Compound; Space group; Theory; Bulk modulus K [GPa]; expt.
orthorhombic Ba₃Au₂Sn₃; No. 63; r2SCAN; 37; -
tetragonal Ta₂Ru; No. 139; PBEsol; 256; -
triclinic LaBi₄Fe₅O₁₅; No. 1; r²SCAN+U; 124; -
Li2AgGa; F-43m; r2SCAN; 54; -
Sc2Ti2N3; C2/m; r2SCAN; 190; -
orthorhombic Na₃Cd₂In₉; No. 71; r²SCAN+rVV10; 38; -
orthopyroxene MgGeO₃; -; r2SCAN; 118; MgGeO3 (ilmenite, R-3): bulk modulus = 195 GPa
tetragonal BeAs₂; No. 98; r2SCAN; 61; -
trigonal NiVTe₂; No. 164; r²SCAN+rVV10; 65; -
rhombohedral MnIrBr₆; No. 148; r2SCAN; 34; -
tetragonal Mg₂Rh₅SiB₂; No. 127; r2SCAN; 219; -
monoclinic Y₂HgO₄; No. 12; r2SCAN; 122; -
Hf2AsO2; I4/mmm; r2SCAN; 180; -
ZrAl3-type Pd₃In; No. 139; r2SCAN; 162; -
cubic Sc₄AsSe₃; No. 221; r2SCAN; 90; -
FeGaGe; Fddd; r2SCAN; 84; -